First-principles data

* LiPSe2 [Cc], +2.4% biaxial strain in the (100) plane: DFT-PBE distance from P to its farthest first-shell neighbor 2.377 Å, relative change in the (100) interplanar spacing -0.768 %
* cubic CsPbBr3 [Pm-3m]: r2SCAN+D3(BJ) computed minimum vertical band gap 1.958 eV
* WMoSi4 [P2], +1.6% biaxial strain in the (010) plane: DFT-PBEsol volume per atom 13.6 Å³ per atom
* cubic Na3OCl, in the unit cell of Na3OBr: GW (G0W0@PBE) computed Eg 3.48 eV
* NiAgO2 [Cmcm]: DFT (LDA) net spin moment 0.00 Bohr magnetons per atom
* MoW2TaS8 [Pmm2], +4.5% shear, axes [100] and [001]: GFN1-xTB (tight binding) computed Eg 0.00 eV
* ordered PbS0.5Se0.5 [P4/nmm], +2.25% shear, axes [100] and [001]: hybrid DFT (HSE06) computed Eg 0.76 eV [measured: unstrained PbS0.5Se0.5 (alloy, Fm-3m): band gap = 0.33 eV (300 K)]
* NbTiC2 [Imma]: DFT (r2SCAN) mass per unit volume 6.373 g/cm3, avg. NN distance rNN 2.198 Å, unit-cell edge length a 6.240 Å, cell parameter along the b axis 8.829 Å, cell length c 6.236 Å
* MoSeTe, 2D sheet, -0.75% in-plane uniaxial strain perpendicular to the shortest lattice vector: rSCAN average electron effective mass 0.58 m0
* paraelectric NbLiO3, (11-20)-plane biaxial strain: -3%, cell clamped out of plane: DFT-PBE computed minimum vertical band gap 2.659 eV [measured: unstrained NbLiO3 (R3c): smallest direct gap = 4.0 eV (single crystal, 298 K, direct transition)]
* BiAlO3 [R-3], ε_biax = +2.4% in the (0001) plane: MACE-MPA-0+D3(BJ) (machine-learned potential) (remark: without LO-TO splitting) highest-frequency Γ mode without LO–TO splitting 653 cm^-1
* ordered Zr0.5Ti0.5O2 [P21/m]: MACE-MPA-0 (machine-learned potential) E_f -3.30 eV per atom [measured: ZrTiO4 (Pbcn): formation enthalpy = -2024.1 kJ/mol (298 K)]